Simulation summary

calcite-type ScBO3 in R-3c by r2SCAN+rVV10 → compression modulus 181 GPa; vs experiment: bulk modulus 166 GPa (synchrotron powder XRD in a diamond anvil cell at room temperature)
Cs2Na4Co2O5 in P4_2/mnm by r2SCAN+rVV10 → formation enthalpy -1.41 eV atom⁻¹
Ni6AlSi in P4/mmm by DFT (r2SCAN) → volume per atom 10.7 A^3/atom
zinc-blende ZnSe in F-43m by DFT (r2SCAN) → total magnetic moment per atom 0.00 Bohr magnetons per atom
(02-1) Bi7Ta3O18 surface in P1 by DFT (r2SCAN) → surface formation energy 0.75 J/m²
alpha-Zn2V2O7 by DFT (r2SCAN) → formation enthalpy -2.25 eV atom⁻¹
MnNiAl2 in I4/mmm by DFT (r2SCAN) → volume per atom 12.7 A^3/atom
Sr2Ta2O7 in P2_1/c by G0W0 with spin-orbit coupling → calculated energy gap 5.15 eV; vs experiment: Sr2Ta2O7 (Cmcm): band gap 4.6 eV (powder)